crystal & symmetry & system & functional & result & experiment \\
\hline
SrZrO$_{3}$ & P6$_{3}$/mmc & - & PET-OMat-S (machine-learned potential) & mean atomic volume 15.1 Å³ per atom & SrZrO3 (Pnma): volume 13.79 Å³/atom (diffraction) \\
Sb$_{2}$Se$_{3}$ & - & isolated sheet & hybrid DFT (HSE06) & calculated E$_{gap}$ 1.22 eV & - \\